First-principles data

DFT (r2SCAN) predicts that NbW₂Mo₃C₆ (space group P3m1, no. 156) has an a-axis lattice constant of 2.935 angstrom, a lattice parameter c of 17.04 angstrom, a ρ of 10.72 g cm⁻³, an average nearest-neighbour interatomic distance of 2.195 angstrom, a minimum first-shell coordination distance d_min of Mo of 2.167 angstrom and a longest Mo–neighbour distance in the first coordination sphere of 2.220 angstrom.
DFT (PBEsol) gives TaNb₂P₃ (space group Cm, no. 8) an a-axis lattice constant of 11.77 angstrom, a cell length b of 3.316 angstrom, a lattice parameter c of 9.941 angstrom, a ρ of 8.199 g cm⁻³, an average nearest-neighbour interatomic distance of 2.515 angstrom and a lattice angle β of the conventional cell of 106.3 degrees.
DFT (PBE) gives W3MoO12 (space group Pmm2) (+2.4% uniaxial strain along [010]) an a-axis lattice constant of 5.285 angstrom, a cell length b of 10.96 angstrom, a lattice parameter c of 3.993 angstrom, a ρ of 6.028 g cm⁻³, an average nearest-neighbour interatomic distance of 1.838 angstrom and a minimum first-shell coordination distance d_min of O of 1.720 angstrom.
DFT (r2SCAN) predicts that Ta6NbC7 (space group R-3m) has an a-axis lattice constant of 3.161 angstrom, a lattice parameter c of 54.19 angstrom, a ρ of 13.42 g cm⁻³, an average nearest-neighbour interatomic distance of 2.231 angstrom, a minimum first-shell coordination distance d_min of C of 2.221 angstrom and a longest C–neighbour distance in the first coordination sphere of 2.248 angstrom.
rev-vdW-DF2 gives MgSn₂O₃ (space group P4mm, no. 99) an a-axis lattice constant of 3.870 angstrom, a lattice parameter c of 14.40 angstrom, a ρ of 4.769 g cm⁻³ and an average nearest-neighbour interatomic distance of 2.116 angstrom.
rev-vdW-DF2 gives CdSnS₂ (space group P4mm, no. 99) an a-axis lattice constant of 5.031 angstrom, a lattice parameter c of 3.865 angstrom, a ρ of 5.011 g cm⁻³ and an average nearest-neighbour interatomic distance of 2.645 angstrom.
rev-vdW-DF2 predicts that GeZnSSe (space group P6̄m2, no. 187) (under 1.5 GPa pressure) has an a-axis lattice constant of 3.783 angstrom, a lattice parameter c of 16.19 angstrom, a ρ of 4.121 g cm⁻³, an average nearest-neighbour interatomic distance of 2.405 angstrom, a minimum first-shell coordination distance d_min of Zn of 2.218 angstrom and a longest Zn–neighbour distance in the first coordination sphere of 2.218 angstrom.
DFT (PBEsol) gives rh-In₂O₃ (biaxially strained by -1.6% in the (0001) plane) an a-axis lattice constant of 5.430 angstrom, a lattice parameter c of 14.81 angstrom, a ρ of 7.316 g cm⁻³, an average nearest-neighbour interatomic distance of 2.118 angstrom, a minimum first-shell coordination distance d_min of O of 2.118 angstrom and a longest O–neighbour distance in the first coordination sphere of 2.248 angstrom. As measured, unstrained In2O3 (hexagonal, R-3c) has a density of 7.311 g/cm³. As measured, unstrained In2O3 (α, corundum, R-3c) has a = 5.487, c = 14.51 Å.
DFT (PBE) predicts that Al₂GaNP₂ (space group P3m1, no. 156) has an a-axis lattice constant of 3.684 angstrom, a lattice parameter c of 9.014 angstrom, a ρ of 3.130 g cm⁻³, an average nearest-neighbour interatomic distance of 2.154 angstrom, a minimum first-shell coordination distance d_min of Ga of 2.202 angstrom and a longest Ga–neighbour distance in the first coordination sphere of 2.361 angstrom.
DFT (PBEsol) gives WCu (space group P4/mmm, no. 123) (biaxially strained by -1% in the (001) plane) an a-axis lattice constant of 2.592 angstrom, a lattice parameter c of 4.023 angstrom, a ρ of 15.20 g cm⁻³, an average nearest-neighbour interatomic distance of 2.592 angstrom, a minimum first-shell coordination distance d_min of Cu of 2.592 angstrom and a longest Cu–neighbour distance in the first coordination sphere of 2.721 angstrom.
DFT (PBEsol) gives rutile GeO₂ (space group P4₂/mnm, no. 136) an a-axis lattice constant of 4.426 angstrom, a lattice parameter c of 2.887 angstrom, a ρ of 6.144 g cm⁻³, an average nearest-neighbour interatomic distance of 1.885 angstrom, a minimum first-shell coordination distance d_min of Ge of 1.885 angstrom and a longest Ge–neighbour distance in the first coordination sphere of 1.917 angstrom. In experiments on it, a = 4.396 Å (298 K, X-ray powder diffraction) and the density is 6.3 g/cm³ (tetragonal).
DFT (PBE) predicts that 51R-SiC (biaxially strained by +3% in the (0001) plane) has an a-axis lattice constant of 3.188 angstrom, a lattice parameter c of 128.4 angstrom, a ρ of 3.006 g cm⁻³, an average nearest-neighbour interatomic distance of 1.905 angstrom, a minimum first-shell coordination distance d_min of Si of 1.902 angstrom and a longest Si–neighbour distance in the first coordination sphere of 1.941 angstrom. In experiments on unstrained SiC (51R, R3m), a = 3.08, c = 129 Å and the density is 3.218 g/cm³ (300 K).